DFT results

DFT (PBEsol) run on orthorhombic ZnSb [Pbca], (010) surface, 3.8 Å film finished: E_vac − E_VBM = 4.6 eV
r2SCAN meta-GGA run on Mg2Cd2HgTeSe4 [C2], (100) surface, 19.4 Å film (remark: doubtful: the cells may differ in a second way, such as a distortion that only some of them made, so their differences needn't come from the stated change) finished: E_vac − E_VBM = 5.8 eV
DFT (PBE) run on K2SiF6, (110) film, about 12 Å thick, with Br for the outermost F finished: E_vac − E_VBM = 4.1 eV
revPBE run on ScZnAlO4(11-20) slab [R3m], t_film = 8.0 Å finished: E_vac − E_VBM = 5.6 eV
DFT (PBE) run on tetragonal rutile tin dioxide(100) slab, t_film = 4.8 Å finished: E_vac − E_VBM = 8.0 eV; vs measured: SnO2 (rutile, P42/mnm): ionisation energy = 8.5 eV
DFT (PBEsol) run on theta-Al2O3 [C2/m], (100) surface, 5.7 Å film finished: E_vac − E_VBM = 7.0 eV
PW91 run on Al2PAs(11-20) slab [R3m], t_film = 9.9 Å finished: E_vac − E_VBM = 5.4 eV
HSE06@PBE run on ZrSiO4 (zirconium silicate), (001) film, ≈8 Å thick, O → S substitution at the outermost O sites finished: E_vac − E_VBM = 6.5 eV
DFT (PBEsol) run on Na2AgIn3S6(010) slab [C2/m], t_film = 11.3 Å finished: E_vac − E_VBM = 5.4 eV
optB86b-vdW run on Sn4SeS7 [P3m1], sheet, 2 layers (remark: doubtful) finished: E_vac − E_VBM = 6.6 eV
optB88-vdW run on cadmoselite (cadmium selenide), (10-10) face, t_film = 18.7 Å finished: E_vac − E_VBM = 5.9 eV; vs measured: CdSe (P63mc): ionisation energy = 6.6 eV (photoemission threshold)
r2SCAN meta-GGA run on NaCl-type sodium bromide(001) slab, t_film = 14.8 Å finished: E_vac − E_VBM = 6.7 eV
RPBE run on GaAlP2(11-20) slab [R3m], t_film = 5.8 Å finished: E_vac − E_VBM = 5.4 eV
HSE06@PBE run on CdP2SnS6 [R-3], sheet, layer count 3 finished: E_vac − E_VBM = 6.0 eV
DFT (PBEsol) run on CdAs [Pbca], (010) surface, 3.9 Å film finished: E_vac − E_VBM = 4.6 eV
r²SCAN+rVV10 run on BaHfS3 (barium hafnium sulfide) [P3m1], (11-20) face, t_film = 8.9 Å finished: E_vac − E_VBM = 4.4 eV
PBE+D3(BJ) run on InAlPAs [R3m], (11-20) surface, 8.1 Å film finished: E_vac − E_VBM = 5.3 eV
DFT (PBE) run on Sc2S2Se(100) slab [I-4m2], t_film = 7.5 Å finished: E_vac − E_VBM = 5.7 eV
DFT (PBEsol) run on beta-germanium nitride(0001) slab, t_film = 7.7 Å finished: E_vac − E_VBM = 6.0 eV
DFT (PBEsol) run on rutile titanium dioxide(100) slab, t_film = 6.9 Å finished: E_vac − E_VBM = 7.8 eV; vs measured: TiO2 (P42/mnm): ionisation energy = 8.2 eV ((110) face)
DFT (PBEsol) run on MgZnO2 [P3m1], (11-20) surface, 8.2 Å film finished: E_vac − E_VBM = 5.8 eV
PBE+D3(BJ) run on In2SeS [R3m], sheet, 3 layers (remark: doubtful) finished: E_vac − E_VBM = 5.9 eV
PBE+D3(BJ) run on AgBiAsI(11-20) slab [R3m], t_film = 12.5 Å (remark: doubtful: the cells may differ in a second way, such as a distortion that only some of them made, so their differences needn't come from the stated change) finished: E_vac − E_VBM = 4.9 eV
DFT-LDA run on SnGeSe2 [Pmc21], sheet, 1 ML (remark: doubtful) finished: E_vac − E_VBM = 5.2 eV